{"formula": "rhombohedral AlAsSZn", "sg": "R3m", "xc": "PBEsol", "electron effective mass [electron masses]": 0.16}
{"formula": "monoclinic N2OSi2", "sg": "Cc", "xc": "r²SCAN+D3(BJ)-ATM", "volume [Å³ per atom]": 11.1, "experiment": "N2OSi2 (Cmc21): volume 11.70 Å³/atom (diffraction)"}
{"formula": "Be2SSe", "sg": "P-4m2", "case": "+1% biaxial strain in the (100) plane", "xc": "PBEsol", "energy relative to the unstrained cell [meV/atom]": 1.646, "mean in-plane stress, positive in tension [GPa]": 1.927}
{"formula": "orthorhombic LaLuO3", "sg": "Pnma", "case": "uniaxial [100] strain of +2%", "xc": "PBEsol", "remark": "without LO-TO splitting", "highest zone-center phonon [cm⁻¹]": 612}